Formula & Symmetry & Case & Theory & Remark & Result & experimental value \\
\hline
CN$_4$TaTi$_4$ & No. 156 & - & AM05 & doubtful: it includes the strain energy of another functional's geometry & E$_f$ -1.19 eV atom⁻¹ & - \\
MgCu5 & P6/mmm & - & mBEEF & - & mean atomic volume 13.4 Å3/atom & - \\
AuCuGe$_2$Sc$_2$ & No. 156 & - & PET-OMAD-S (machine-learned potential) & - & B$_0$ 108 GPa & - \\
AlPOS3 & P1 & - & DFT (PBEsol) & - & lowest zone-center optical phonon frequency (negative if imaginary) 91.22 cm^-1; average high-frequency dielectric constant 4.482; directionally averaged long-wavelength refractive index 2.117 & - \\
LaO$_3$Y & No. 164 & - & hybrid DFT (HSE06) & - & computed band gap E$_g$ 5.52 eV & - \\
MoP$_4$TaZr$_2$ & No. 25 & - & DFT (PBEsol) & - & B$_0$ 175 GPa & - \\
B$_2$NiY & No. 38 & at 4 GPa & DFT (r2SCAN) & without LO-TO splitting & highest phonon wavenumber at q = 0 (without LO–TO splitting) 1043 cm^-1 & - \\
Mg$_2$Sb$_2$Sr & No. 139 & - & DFT (PBEsol) & - & mean atomic volume 28.6 Å3/atom & Mg2Sb2Sr (P-3m1): volume = 29.96 Å³/atom (diffraction) \\